Computed values

Sc2S3 [C2/c], Te substituting for S (site 1 of 2), 1 in 30 by DFT-LDA => calculated largest energy gap near the Fermi level 0.618 eV, calculated energy separation between the highest filled and lowest empty states 0.618 eV [expt.: undoped Sc2S3 (Fddd): band gap 2.8 eV]
orthorhombic pentatantalum trisilicide [#69], Cd incorporated on the Si sublattice (10-fold site), sublattice concentration 1/12 by HSE06 hybrid DFT => substitutional energy 2.6 eV
tetragonal IrCoNi2Al4 [#107], (100)-oriented surface, d_slab = 4.0 Å by HSE06 hybrid DFT => vacuum work function 4.9 eV
thortveitite-type lutetium pyrosilicate by SevenNet-0 (machine-learned potential) => volume per atom 13 A^3/atom [expt.: volume 12.51 Å³/atom (293 K, diffraction)]
tetragonal La4PS3 [#139] by r2SCAN+D3(BJ)-ATM => DOS within ~0.4 eV of EF 0.466 states/eV per atom
rhombohedral BaMoO3 [#166], neutral Mo vacancy defect (site 1 of 2), vs. pure elements, 30 atoms/cell by DFT (PBEsol) => defect formation enthalpy ΔHf -0.1 eV
scheelite-type zirconium silicate, Cr incorporated on the Si sublattice, sublattice concentration 1/8 by r2SCAN meta-GGA => substitutional energy 3.0 eV
orthorhombic Bi2SSe2 [#62], (010)-oriented surface, d_slab = 4.1 Å by r2SCAN meta-GGA => ionization potential (IP) 6.0 eV
orthorhombic Ga6AlSb7 [#44], In incorporated on the Ga sublattice (site 2 of 3), sublattice concentration 1/12 by r2SCAN meta-GGA => calculated largest energy gap near the Fermi level 0.517 eV, calculated energy separation between the highest filled and lowest empty states 0.517 eV
In6Ga2TeSe7, neutral In vacancy (site 3 of 6) in a sheet, 32-atom cell by HSE06 hybrid DFT (remark: doubtful: the k-mesh, or the interpolation on it, may be too coarse) => net spin magnetization integrated over the cell 0.000 μ_B, largest atomic spin magnetic moment 0.000 μ_B
ZrNi5Zn7 [C2], neutral Zn vacancy (next to 5 Ni, 8 Zn and 1 Zr), 26-atom cell by r2SCAN meta-GGA => average outward relaxation of the first-neighbor shell around the defect -0.025 angstrom, max. displacement of host atoms 0.171 angstrom
tetragonal Ag4CuIn [#123], (110)-oriented surface, d_slab = 6.3 Å by HSE06 hybrid DFT => vacuum work function 4.2 eV
monoclinic cadmium selenide [#5] by HSE06 hybrid DFT (remark: doubtful) => volume per atom 26 A^3/atom [expt.: CdSe (P63mc): volume 28.05 Å³/atom (diffraction)]
B1 yttrium nitride, Se incorporated on the N sublattice, sublattice concentration 1/27 by DFT-LDA (remark: doubtful: it includes the strain energy of another functional's geometry) => substitutional energy 1.6 eV
tetragonal VPt12Au3 [#123], neutral O interstitial, 32-atom supercell by r2SCAN meta-GGA => DOS within ~0.4 eV of EF 0.963 states/eV per atom
orthorhombic Mg3Zn2 [#71], (100)-oriented surface, d_slab = 6.6 Å by r2SCAN meta-GGA => mean NN distance 2.693 angstrom, slab thickness between the outermost nuclei 4.743 angstrom, minimum distance between any two atoms 2.500 angstrom
monoclinic NaPSe3 [#12] by SevenNet-l3i5+D3(BJ) (machine-learned potential) (remark: doubtful: it relaxed to a cell whose proportions differ from the given one's by over 8%; without LO-TO splitting) => highest-frequency Γ mode without LO–TO splitting 442 cm⁻¹
tetragonal Ta8W [#139] by optB88-vdW => DOS within ~0.4 eV of EF 1.218 states/eV per atom
AuAsTe4 [C2/m], (010) surface, 4.2 Å film by DFT (PBEsol) => specific surface energy 0.4 J/m^2
monoclinic TaW8Mo3 [#12], neutral Ta on the Mo site (next to 2 Mo and 6 W), vs. pure elements, 36 atoms/cell by r2SCAN+SOC (remark: doubtful: it includes the strain energy of another functional's geometry) => defect formation enthalpy ΔHf -0.5 eV
tetragonal GaAlSb2 [#122], (110)-oriented surface, d_slab = 4.3 Å by PET-OMAD-S+D3(BJ) (machine-learned potential) => specific surface energy 0.7 J/m^2
tetragonal Pt4PdCu4 [#139], (100)-oriented surface, d_slab = 8.0 Å by DFT (PBEsol) => specific surface energy 2.4 J/m^2
tetragonal CeCoGe3 [#107], (100)-oriented surface, d_slab = 4.3 Å by optPBE-vdW => vacuum work function 4.5 eV
cubic MgFeIr2 [#225], neutral Fe vacancy defect, vs. pure elements, 32 atoms/cell by r2SCAN+rVV10 (remark: doubtful: it includes the strain energy of another functional's geometry) => defect formation enthalpy ΔHf 3.9 eV
monoclinic CdPSe2S [#12] by TM (remark: doubtful: it includes the strain energy of another functional's geometry) => formation energy per atom -0.4 eV/atom
tetragonal RbLiWO4 [#82] by MACE-MPA-0 (machine-learned potential) => isotropic shear modulus μ (Hill approximation) 13.12 GPa, E_VRH 34.56 GPa, elastic constant C11 55.41 GPa, elastic constant C12 21.85 GPa, elastic constant C13 25.72 GPa, elastic constant C33 33.67 GPa
monoclinic RhClI2 [#12] by r2SCAN+D3(BJ) => hole effective mass mh* harmonically averaged over directions 1.537 m_e
tetragonal Ir3Si [#140], Bi incorporated on the Si sublattice, sublattice concentration 1/8 by r2SCAN+rVV10 => substitutional energy 4.2 eV
ZrVTe4, ultrathin sheet by HSE06 hybrid DFT => DOS within ~0.4 eV of EF 0.234 states/eV per atom, spin polarization P close to the Fermi level 29.69 %, largest atomic spin magnetic moment 1.960 μ_B
Ag5Al7 [Pm], neutral Al vacancy (site 1 of 5), 24-atom cell by optB88-vdW => DOS within ~0.4 eV of EF 0.321 states/eV per atom
monoclinic Ga8Al3 [#12] by DFT (PBEsol) (remark: without LO-TO splitting) => highest-frequency Γ mode without LO–TO splitting 224 cm⁻¹
tetragonal BaGa3Al4 [#123], Ca incorporated on the Ba sublattice, sublattice concentration 1/4 by DFT (PBEsol) => substitutional energy 0.6 eV